{"compound": "Bi4O5S", "space_group": "P-1", "method": "r2SCAN+rVV10", "magnetization M [μB per atom]": 0.00}
{"compound": "F8MnZr", "space_group": "C2, monoclinic", "method": "r2SCAN+U", "bulk elastic modulus [GPa]": 31}
{"compound": "O3-NaO2V", "method": "r2SCAN+U", "remark": "the magnetic order is undecided", "maximum local magnetic moment [μ_B]": 1.52, "magnetization [T]": 0.00, "measured": "NaO2V (C2/m): ordered moment 0.98 μB (powder, for V)"}
{"compound": "BaO5RuSn", "space_group": "Pbam, orthorhombic", "method": "DFT-r2SCAN", "mass density [g/cc]": 6.34, "energy relative to competing phases [meV atom⁻¹]": 83, "atomisation energy per atom [eV per atom]": 5.13}